According to r²SCAN, BaSc2Se4 in Pnma has a particle elongation (Gibbs–Wulff construction) of 1.08, a Wulff shape flatness of 1.04, a percentage of total facet area from the dominant form in the equilibrium morphology of 28 %, a ⟨γ⟩_Wulff of 0.61 J/m^2, an E_form (5 nm NP) of -2.001 eV/atom and a sphericity (Wulff construction) of 0.95.
In experiments on MgSiN2 (Pna21), the shear modulus is 113 GPa (powder) and the Young's modulus is 281 GPa (powder). According to r²SCAN, magnesium silicon nitride in Pmc21 has a shear modulus of 97 GPa and an elastic modulus of 247 GPa.